Ca3LaBi2 in I4mm by r²SCAN+rVV10 -> cell volume per atom 32.9 A^3/atom
InAuMg in F-43m by PBE -> cell volume per atom 23.2 A^3/atom
CuMgAs in P63mc by r2SCAN -> cell volume per atom 16.4 A^3/atom; vs observed: CuMgAs (P4/nmm): volume = 16.31 Å³/atom (diffraction)
lithium trisilicate in Aem2 by r²SCAN+rVV10 -> cell volume per atom 11.8 A^3/atom; vs observed: Li2Si3O7 (Pbcm): volume = 11.95 Å³/atom (298 K, diffraction)
ordered Sr0.2Ca0.8 in P63/mmc by r²SCAN+rVV10 -> cell volume per atom 45.2 A^3/atom
ZnCuCaSi2 in I-4m2 by r2SCAN -> cell volume per atom 16.8 A^3/atom
Tc2CH in P63/mmc by r2SCAN -> cell volume per atom 8.9 A^3/atom
AlMgCa in P-62m by r2SCAN -> cell volume per atom 25.7 A^3/atom
Tl3Sc5 in I4/mcm by r2SCAN -> cell volume per atom 23.7 A^3/atom
PdBaN in P42/mmc by r2SCAN -> cell volume per atom 21.0 A^3/atom
In5As3Te3 in Pmm2 by HSE06 -> cell volume per atom 32.2 A^3/atom
cubic perovskite cesium strontium trifluoride by r2SCAN -> cell volume per atom 21.6 A^3/atom
Pb3Ti5O in P63/mcm by r2SCAN -> cell volume per atom 17.5 A^3/atom
NaSbSe2 in C2/c by r²SCAN+rVV10 -> cell volume per atom 26.4 A^3/atom
ZnCaSi in P63/mmc by r²SCAN+rVV10 -> cell volume per atom 20.8 A^3/atom
SrRbAs in Pnma by r²SCAN+rVV10 -> cell volume per atom 35.1 A^3/atom
Ti2O3 in P-4m2 by r²SCAN+rVV10 -> cell volume per atom 9.1 A^3/atom; vs observed: Ti2O3 (R-3c): volume = 10.53 Å³/atom (diffraction)
orthorhombic arsenic anhydride by r2SCAN -> cell volume per atom 12.2 A^3/atom; vs observed: volume = 12.07 Å³/atom (diffraction)
Ag3Pd2Lu4La2 in I4/mmm by r2SCAN -> cell volume per atom 23.6 A^3/atom
SnP2S6 in C2 by r²SCAN+rVV10 -> cell volume per atom 22.9 A^3/atom
SnHgS3 in C2221 by r²SCAN+rVV10 -> cell volume per atom 26.3 A^3/atom
bismuth selenide iodide in Pnma by r²SCAN+rVV10 -> cell volume per atom 34.0 A^3/atom; vs observed: volume = 32.34 Å³/atom (293 K, diffraction)
AgI3 in R-3m by r²SCAN+rVV10 -> cell volume per atom 38.2 A^3/atom
CuZrSiAs in P4/nmm by r²SCAN+rVV10 -> cell volume per atom 16.0 A^3/atom
strontium niobium oxynitride in Ima2 by HSE06 -> cell volume per atom 13.0 A^3/atom
BiSbSe2S in P3m1 by r²SCAN+rVV10 -> cell volume per atom 27.6 A^3/atom
SrPtI6 in C2/c by r²SCAN+rVV10 -> cell volume per atom 37.1 A^3/atom
tetragonal lead(II) titanate by r²SCAN+rVV10 -> cell volume per atom 12.7 A^3/atom; vs observed: volume = 12.68 Å³/atom (298 K, diffraction)
NbLaSrO4 in I4mm by r²SCAN+rVV10 -> cell volume per atom 14.6 A^3/atom
ZnCa2SiI in R3m by r²SCAN+rVV10 -> cell volume per atom 25.6 A^3/atom
Ga5Pr3O12 in Ia-3d by PBEsol -> cell volume per atom 12.4 A^3/atom
Tl2SnCl6 in Fm-3m by r²SCAN+rVV10 -> cell volume per atom 26.7 A^3/atom; vs observed: volume = 27.53 Å³/atom (diffraction)